Q: What does PBE+U give for the ordered Hf<sub>0.5</sub>Ti<sub>0.5</sub>O<sub>2</sub>(100) surface [I-4m2] (3.9 Å film)?
A: The calculated minimum direct band gap is 4.008 eV.

Task: estimate the PET-OMat-S (machine-learned potential) result for Pb incorporated on the Al sublattice (Pb<sub>Al</sub>) in MgScAlO<sub>4</sub> [R3m] (1 in 4).
Answer: substitution energy 7.23 eV

Q: What does r2SCAN+D3(BJ) give for Bi substituting for S (site 1 of 4) in NbMoS4 [Cm] (1 in 24)?
A: The substitution energy is 2.05 eV.

Task: estimate the DFT (PBEsol) result for L11 NiCu.
Answer: DOS within ~0.2 eV of E<sub>F</sub> 0.858 states/eV per atom and average v<sub>F</sub> 3.489 10⁵ m/s

Task: estimate the DFT (PBE) result for the hexagonal CsMgCl<sub>3</sub>(11-20) surface (11.2 Å film).
Answer: electron affinity 2.19 eV

Q: What does DFT (PBEsol) give for the ordered Cd<sub>0.5</sub>Mg<sub>0.5</sub>S(11-20) surface [P3m1] (6.1 Å film)?
A: The calculated E<sub>g</sub> is 2.58 eV.

Task: estimate the DFT-LDA result for a neutral Ge vacancy defect (Vac<sub>Ge</sub>) (site 4 of 4) in SnGe<sub>4</sub>SeTe<sub>4</sub> [Cm] (30-atom cell, from the pure elements) (remark: doubtful: it includes the strain energy of another functional's geometry).
Answer: E<sub>f</sub> 0.76 eV

Q: What does DFT (PBE) give for B1 LuN?
A: The atomic volume is 13.3 A^3/atom.
In the lab, LuN (Fm-3m) shows a volume of 13.53 Å³/atom (diffraction).

Q: What does r2SCAN meta-GGA give for the LiMgAs(100) surface [P4/nmm] (11.8 Å film) (remark: doubtful: so small a gap may close between the k-points)?
A: The calculated E<sub>g</sub> is 0.03 eV.

Q: What does DFT (PBE) give for the (11-20) surface of Mg2SSe [P3m1] (6.2 Å film)?
A: The average nearest-neighbor distance is 2.439 Å, the distance between the top and bottom atomic planes of the slab is 4.545 Å and the shortest interatomic contact is 2.372 Å.

Q: What does DFT (PBE) give for Na<sub>2</sub>AlInSi<sub>4</sub>O<sub>12</sub> [C2]?
A: The ρ<sub>calc</sub> is 3.635 g cm⁻³, the average nearest-neighbor distance is 1.746 Å, the cell length a is 9.806 Å, the b-axis length is 8.943 Å, the c is 5.390 Å and the angle β between the conventional lattice vectors a and c is 108.0 degrees.

Q: What does SevenNet-l3i5 (machine-learned potential) give for a neutral Bi-on-K antisite (Bi<sub>K</sub>) in α-NaFeO2-type KBiS<sub>2</sub> (28-atom cell, from the pure elements)?
A: The E<sub>f</sub> is 2.70 eV.